RbCsI2O6 (#6) by hybrid DFT (HSE06) → calculated band gap 4.32 eV
WC-type NbN (P-6m2) by HSEsol → calculated band gap 0.00 eV; vs measured: NbN (phase not stated): band gap = 0 eV (a metal, no gap)
CdSnS2 (cadmium tin sulfide) (#38) by DFT (LDA) → calculated band gap 0.00 eV
Bi2Te3 (bismuth telluride) (#12) by rVV10 → calculated band gap 0.24 eV; vs measured: Bi2Te3 (rhombohedral tetradymite, R-3m): band gap = 0.15 eV (spectroscopy)
Ta4C3Si (Pmm2) by HISS+SOC → calculated band gap 0.00 eV
Cd3SnS4 (cadmium tin sulfide) (#123), with the lattice vectors of Pb3SnS4 by hybrid DFT (HSE06) → calculated band gap 0.00 eV
HfAl7 intermetallic (#225), with the lattice vectors of HfGa7 by rev-vdW-DF2 → calculated band gap 0.00 eV
Zr3TaC2N2 (R-3m) by rev-vdW-DF2 → calculated band gap 0.00 eV
HgGa4Sb4Te (#160) by hybrid DFT (HSE06) → calculated band gap 0.45 eV
β-BeO, uniaxial strain ∥ [100]: +3% by hybrid DFT (HSE06) → calculated band gap 9.02 eV; vs measured: unstrained BeO (wurtzite, P63mc): band gap = 10.6 eV
ZrSSe (#166) by HSE06+D3(BJ) → calculated band gap 1.03 eV; vs measured: ZrSSe (alloy, P-3m1): band gap = 1.32 eV (optical absorption)
InAlN2 (indium aluminum nitride) (#160), +0.8% biaxial strain parallel to (10-10) by DD-RSH-CAM → calculated band gap 1.97 eV; vs measured: Al0.5In0.5N (alloy, wurtzite, P63mc): optical gap = 2.56 eV (film, sputtered on sapphire, degenerate n-type 10^20-10^21 cm-3, Burstein-Moss shifted)
HfTiNS (#186) by r2SCAN+SOC → calculated band gap 0.00 eV
SnPbSi2O8 (Cmmm) by sX-LDA → calculated band gap 2.61 eV
cubic perovskite PbTiO3 by hybrid DFT (HSE06) → calculated band gap 2.72 eV
Al3P2As (#44), +0.8% biaxial strain parallel to (001) by DFT (r2SCAN) → calculated band gap 1.78 eV